Calculated properties

Q: What does r²SCAN give for Ga$_4$AlN$_2$As$_3$ [R3m, #160]?
A: The average volume per atom is 17.7 Å^3/atom.

Q: What does GFN1-xTB (tight binding) give for ordered GaP$_{0.8}$Sb$_{0.2}$ [R3m, #160] (under 6 GPa pressure)?
A: The average volume per atom is 22.0 Å^3/atom.

Task: estimate the r2SCAN+D3(BJ)+SOC result for InBrI$_2$ [P-1, #2].
Answer: average volume per atom 42.3 Å^3/atom

Task: estimate the r²SCAN result for ordered Sn$_{0.6}$Ge$_{0.4}$ [Imm2, #44] (under 1 GPa pressure).
Answer: average volume per atom 29.6 Å^3/atom

Task: estimate the PBEsol result for the chromium boride CrB$_4$ [Immm, #71] (-0.8% isotropic strain within the (001) plane).
Answer: average volume per atom 7.2 Å^3/atom
In the lab, unstrained CrB4 (Immm) shows a volume of 7.48 Å³/atom (293 K, diffraction).

Q: What does r2SCAN+D3(BJ) give for PoGa$_2$Te$_4$ [I4/m, #87]?
A: The average volume per atom is 32.1 Å^3/atom.

Task: estimate the PBEsol result for the Sc-Co-Al compound ScCo$_3$Al$_2$ [P4/mmm, #123].
Answer: average volume per atom 12.3 Å^3/atom

Q: What does optB88-vdW give for the Ti-Mo-W-Co compound Ti$_6$MoWCo$_4$ [I4/mmm, #139]?
A: The average volume per atom is 14.0 Å^3/atom.

Q: What does r2SCAN+rVV10 give for the sodium oxide NaO$_3$ [P2$_1$, #4] (+0.5% [001] uniaxial strain)?
A: The average volume per atom is 12.6 Å^3/atom.
Experiment gives unstrained NaO3 (Imm2) a volume of 13.33 Å³/atom (diffraction).

Task: estimate the MS0 result for the yttrium lutetium aluminum oxide Y$_2$LuAlO [P4/mmm, #123] (under 5 GPa pressure).
Answer: average volume per atom 19.6 Å^3/atom

Q: What does WC give for the cadmium strontium oxide Cd$_4$SrO$_5$ [I4/m, #87]?
A: The average volume per atom is 13.6 Å^3/atom.

Task: estimate the r²SCAN result for the platinum tin selenide PtSnSe [Pca2$_1$, #29].
Answer: average volume per atom 21.0 Å^3/atom

Q: What does r²SCAN give for the Ta-W compound TaW$_5$ [P-3m1, #164]?
A: The average volume per atom is 16.2 Å^3/atom.

Q: What does LDA give for HP1-SiS$_2$?
A: The average volume per atom is 21.3 Å^3/atom.
Experimentally, SiS2 (I-42d) has a volume of 21.34 Å³/atom (diffraction).

Q: What does SevenNet-l3i5 (machine-learned potential) give for the Y-Ni-Ga compound Y$_2$Ni$_2$Ga [Immm, #71]?
A: The average volume per atom is 18.8 Å^3/atom.

Task: estimate the AM05 result for YCu2Ge2 [I4/mmm].
Answer: average volume per atom 16.4 Å^3/atom

Task: estimate the HSE12 result for W2CrSi2C5 [P3m1] (remark: doubtful).
Answer: average volume per atom 11.5 Å^3/atom

Q: What does optB88-vdW give for β-Ga$_2$Se$_3$ [Cc, #9] (+1.6% isotropic strain within the (001) plane)?
A: The average volume per atom is 26.0 Å^3/atom.
In the lab, unstrained Ga2Se3 (Cc) shows a volume of 24.56 Å³/atom (diffraction).

Task: estimate the optB88-vdW result for ordered Sn$_{0.25}$Ge$_{0.625}$Si$_{0.125}$ [R3m, #160].
Answer: average volume per atom 26.7 Å^3/atom

Task: estimate the LDA result for Ni3ZnC [Pm-3m] (+1.6% biaxial strain in the (001) plane).
Answer: average volume per atom 10.2 Å^3/atom

Task: estimate the rVV10 result for Zn$_2$SiGeSe$_6$ [R3, #146] (+1.5% [0001] uniaxial strain).
Answer: average volume per atom 23.4 Å^3/atom

Task: estimate the PBEsol result for Zn$_2$SnGeAs$_4$ [I-4, #82].
Answer: average volume per atom 23.7 Å^3/atom

Q: What does LDA give for the lutetium lead oxide Lu$_6$Pb$_3$O$_2$ [I4/mmm, #139]?
A: The average volume per atom is 21.7 Å^3/atom.

Q: What does EAM (force field) give for ordered TaW$_{0.5}$Mo$_{0.5}$ [Fm-3m, #225]?
A: The average volume per atom is 16.8 Å^3/atom.